Calculated properties

Formula, Space group, observed, Functional, Remark, Result
SnF2, P41212, -, "HSE06 with spin-orbit coupling where it matters, over all directions", -, mean electron effective mass 0.85 electron masses
LaSc3TiS8, R-3m, -, "a learned potential, Reuss's bound at 300 K, on a structure that the potential relaxed and DFT didn't", -, Reuss bulk modulus at 300 K by a learned potential 53.2 GPa
ordered AgIn0.5Al0.5O2, #164, -, Boltzmann equation in r²SCAN, -, "share of the lattice thermal conductivity that is tunnelling between modes at 300 K by the Boltzmann equation in r2SCAN 1.44 %; ratio of the best direction's lattice thermal conductivity to the worst's at 300 K by the Boltzmann equation in r2SCAN 1.25; lattice thermal conductivity in its worst direction at 300 K by the Boltzmann equation in r2SCAN 14.25 W/(m K); mean width of the phonons, as a share of their frequency, at 300 K by the Boltzmann equation in r2SCAN 2.00 %; mean lattice thermal conductivity in r2SCAN at 300 K 15.5 W/(m K)"
Br4HoRb, #15, -, G0W0@r²SCAN, 4f levels left out, "calculated least direct gap by G0W0, before the exciton 7.30 eV"
BaO3Se, #11, formation enthalpy -1041 kJ/mol, r²SCAN+rVV10, -, formation energy -2.1 eV per atom
As3SY4, #139, -, r²SCAN+rVV10, -, bulk modulus 88 GPa
LiNiO2, C2/m, "LiNiO2 (R-3m): formation enthalpy -593.2 kJ/mol, or -1.537 eV/atom (powder, 298 K, high-temperature oxide melt drop solution calorimetry)", r2SCAN, -, formation energy -1.5 eV per atom
IrMoSi, #62, -, r2SCAN, -, largest atomic moment 0.61 μB; magnetisation 0.00 T; size of the spin polarisation at Fermi level 0.00 %; lead of parallel spins over the best other order -10 meV per magnetic atom
Cl4CuGa, #112, -, "an independent-particle absorption spectrum (r²SCAN, shifted to HSE06's gap)", -, Abbe number 31.7; long-wave birefringence by independent particles 0.020; spread of the onset of absorption between polarisations 0.05 eV; long-wave refractive index by independent particles 1.77; electronic permittivity by independent particles 3.13; calculated height of the onset of absorption above the band gap 0.10 eV
Ba4I3S, #13, -, "r²SCAN, from the Fermi surface", -, mean plasma frequency 2.29 eV
AsGaSZn, #160, -, HSE06, -, net magnetic moment 0.0 μB per atom
stannite CuGaSe4Zn2, #121, -, r2SCAN, -, lattice thermal conductivity in its best direction at 300 K by the Boltzmann equation in r2SCAN 9.86 W/(m K)
TbScO3, Pnma, -, HSE06, 4f moments left out, net magnetic moment 0.0 μB per atom
O3Sr, #41, -, HSE06, -, calculated least direct gap 4.50 eV; calculated band gap with spin-orbit coupling 4.50 eV
Ir4Mg3Ta, #123, -, r2SCAN, -, density 14.20 g/cm³; energy above competing phases -30 meV/atom; cohesive energy 5.81 eV/atom; states at Fermi level 0.22 per eV per atom
Tb4CoAg, F-43m, -, r2SCAN, -, density 9.14 g/cm³; energy above competing phases -15 meV/atom; states at Fermi level 0.95 per eV per atom